First-principles data

## rock-salt NaCl (Fm-3m), -0.75% biaxial strain in the (001) plane
DFT-LDA results
remark: without LO-TO splitting
highest optical phonon frequency at Γ: 206 cm-1
lab value: NaCl (Fm-3m): highest zone-centre phonon 164 cm⁻¹ (film, far-infrared transmission)

## ordered SnTe$_{0.25}$Se$_{0.75}$ (Pm$\bar{3}$m)
DFT (PBEsol) results
polycrystalline shear modulus in the Voigt-Reuss-Hill approximation: 28.91 GPa
E$_{Hill}$: 73.82 GPa
highest Gamma-point phonon wavenumber of the calculated cell: 117.3 cm-1
Poisson's ratio from the Hill-averaged bulk and shear moduli: 0.277
longitudinal sound velocity v$_l$ (polycrystalline): 3.842 km/s
transverse sound velocity v$_t$ of the polycrystalline aggregate: 2.135 km/s